PET-OMAD-S (machine-learned potential) run on GePt3W2 in Cm finished: volume = 15.0 Å³/atom
r²SCAN run on AsBi3Ga3In in Amm2, using the InGa3AsSb3 cell parameters finished: bulk modulus = 65 GPa
HISS+SOC run on Ta3MoN2 in P3m1, +3% biaxial strain in the (0001) plane finished: computed band gap = 0.00 eV
TPSSh run on Cu6Se8TiW in F-43m finished: computed smallest direct gap = 1.575 eV
PET-OMat-S (machine-learned potential) run on Fe7Mo in P-6m2 finished: lowest optical phonon at the zone centre (negative if imaginary) = 120.1 cm⁻¹
MEAM (force field) run on FeMnNi3 in Cmcm, at 2.5 GPa (remark: doubtful: it relaxed to a cell whose proportions differ from the given one's by over 8%) finished: volume = 11.3 Å³/atom
GGA-PBEsol run on EuSb2Zn2 in P-3m1 finished: magnetic moment = 1.39 μB/atom [lab value: saturation moment per atom 1.44 μB (trigonal CaAl2Si2-type, single crystal, in a saturating field, 2 K, SQUID magnetometry)]
HSE run on BiGeLiSe3 in P3m1, P3m1-type order, 50% pairs of dissimilar atoms finished: density = 6.091 g/cm³, mean distance to the nearest neighbour = 2.734 Å, lattice constant a = 8.078 Å, lattice constant c = 10.14 Å
r²SCAN+D3(BJ) run on chrysene (C18H12), P = 1.5 GPa finished: electron effective mass = 1.05 m_e
HISS run on Y3Tl in Pm-3m finished: bulk modulus = 43 GPa
HSE run on AlMgNbOs in F-43m finished: computed smallest direct gap = 1.581 eV
HSE12s run on Mo2CrMn3 in R-3m finished: density of states within about 0.2 eV of the Fermi level = 0.792 states/eV per atom
r²SCAN run on Cs2Li2Se4Zr in C222 finished: hole mass (harmonic mean over directions) = 1.109 m_e
TASK run on In3Pd2 in P-3m1 finished: reflectance at 589 nm = 57.91 %, refractive index at 589 nm = 3.054, extinction coefficient at 589 nm = 3.548, refractive index at 193 nm = 1.173, extinction coefficient at 193 nm = 1.904
GGA-PBEsol run on Ge2Pd3Pt in P-6m2, using the PtNi3Ge2 cell parameters finished: density of states within about 0.2 eV of the Fermi level = 0.372 states/eV per atom
SCAN+rVV10 run on YZrPt2 in P4/mmm finished: formation energy = -1.31 eV/atom
MEAM (force field) run on A15 PtV3, P = 4.5 GPa finished: volume = 13.7 Å³/atom [lab value: PtV3 (Pm-3n) at ambient pressure: volume 13.95 Å³/atom (diffraction)]
BEEF-vdW run on F6GeMg in P-31c (remark: doubtful) finished: hole mass (harmonic mean over directions) = 7.708 m_e
r²SCAN+rVV10 run on wurtzite BeO in P63mc, -3.6% uniaxial strain along [1-100], other dimensions held finished: hole mass (harmonic mean over directions) = 1.088 m_e, energy relative to the unstrained cell = 13.89 meV/atom, uniaxial stress, positive in tension = -17.78 GPa
rMS-RPBEl run on AlF6K3 in I4/m (remark: doubtful: it includes the strain energy of another functional's geometry) finished: formation energy = -3.01 eV/atom [lab value: AlF6K3 (I41/a): formation enthalpy -3326.3 kJ/mol (298 K)]
r²SCAN+D3(BJ) run on Pt3Se4Te4V in P3m1, AFM, alternating (10-10) planes finished: density of states within about 0.4 eV of the Fermi level = 0.360 states/eV per atom, largest spin moment on one atom = 1.759 μB, energy relative to the ferromagnetic start = -2.38 meV per V atom
DFT-LDA run on Zr2WTiTe8 in C2/m, -1.5% biaxial strain in the (100) plane finished: density of states within about 0.4 eV of the Fermi level = 0.568 states/eV per atom
HSE03 run on Cu2Li2Pd in R-3m finished: density of states within about 0.2 eV of the Fermi level = 0.207 states/eV per atom
r²SCAN run on Tl2Mn3Se4 in Fmmm (remark: not the ground state; doubtful: it includes the strain energy of another functional's geometry) finished: formation energy = -0.43 eV/atom